* Al₄Ca₅NiP₅ (P3m1): PBE lattice parameter a 3.853 angstrom, unit cell dimension c 25.76 angstrom
* corundum-type O₃Rh₂: PBE lattice parameter a 5.184 angstrom, unit cell dimension c 14.04 angstrom, volumetric mass density 7.738 g cm⁻³, mean NN distance 2.053 angstrom, shortest O–neighbor distance in the first coordination shell 2.053 angstrom, largest O–ligand distance in the first coordination shell 2.087 angstrom; vs expt.: a = 5.108, c = 13.81 Å (powder), density = 8.2 g/cm³ (hexagonal, 298 K)
* MgO₈P₂Si (Amm2): r2SCAN lattice parameter a 5.687 angstrom, b lattice parameter 6.159 angstrom, unit cell dimension c 6.928 angstrom, volumetric mass density 3.317 g cm⁻³, mean NN distance 1.581 angstrom
* ordered PbS₀.₇₅Se₀.₂₅ (R3̄m), -2% biaxial strain in the (0001) plane: PBEsol lattice parameter a 4.121 angstrom, unit cell dimension c 42.09 angstrom, volumetric mass density 8.080 g cm⁻³, mean NN distance 2.946 angstrom, shortest Se–neighbor distance in the first coordination shell 3.015 angstrom, largest Se–ligand distance in the first coordination shell 3.015 angstrom
* Bi₂Na (Fd3̄m): PBEsol lattice parameter a 9.296 angstrom, volumetric mass density 7.291 g cm⁻³, mean NN distance 3.476 angstrom
* ordered InTe₀.₂₅Se₀.₅S₀.₂₅ (P3m1): PBE+D3(BJ) lattice parameter a 4.072 angstrom, unit cell dimension c 33.26 angstrom, volumetric mass density 5.403 g cm⁻³, mean NN distance 2.678 angstrom
* AlIn₂N₃ (Imm2): PBEsol lattice parameter a 3.359 angstrom, b lattice parameter 10.16 angstrom, unit cell dimension c 4.787 angstrom, volumetric mass density 6.072 g cm⁻³, mean NN distance 1.981 angstrom
* CoPd₂PtSi₄ (Pm), +2% uniaxial strain along [010]: PBEsol lattice parameter a 5.359 angstrom, b lattice parameter 3.501 angstrom, unit cell dimension c 5.912 angstrom, volumetric mass density 8.670 g cm⁻³, mean NN distance 2.354 angstrom, shortest Si–neighbor distance in the first coordination shell 2.312 angstrom
* ordered Hf₀.₂₅Zr₀.₂₅Ti₀.₅Si₂ (Amm2), -2% biaxial strain in the (001) plane: r2SCAN lattice parameter a 7.073 angstrom, b lattice parameter 3.526 angstrom, unit cell dimension c 14.40 angstrom, volumetric mass density 5.456 g cm⁻³, mean NN distance 2.487 angstrom, shortest Ti–neighbor distance in the first coordination shell 2.562 angstrom
* InLuPd (P6̄2m), -1% biaxial strain in the (0001) plane: r2SCAN lattice parameter a 7.550 angstrom, unit cell dimension c 3.759 angstrom, volumetric mass density 10.64 g cm⁻³, mean NN distance 2.828 angstrom, shortest In–neighbor distance in the first coordination shell 2.730 angstrom, largest In–ligand distance in the first coordination shell 2.824 angstrom; vs expt.: unstrained InLuPd (Fe2P type, P-62m): a = 7.629, c = 3.684 Å
* AgLiS (Cmcm), -2% biaxial strain in the (010) plane: LDA lattice parameter a 4.416 angstrom, b lattice parameter 6.496 angstrom, unit cell dimension c 6.966 angstrom, volumetric mass density 4.881 g cm⁻³, mean NN distance 2.366 angstrom, shortest Li–neighbor distance in the first coordination shell 2.364 angstrom
* GeO₆Pb₂Zr (Amm2): PBEsol lattice parameter a 7.603 angstrom, b lattice parameter 5.859 angstrom, unit cell dimension c 6.053 angstrom, volumetric mass density 8.303 g cm⁻³, mean NN distance 1.986 angstrom